Nd2W2O7(TeO3)2 (P-1): theory against experiment

Volume. Calculations give 13.97 Å³/atom with r2SCAN. In the lab it is 13.75 Å³/atom (293 K, diffraction).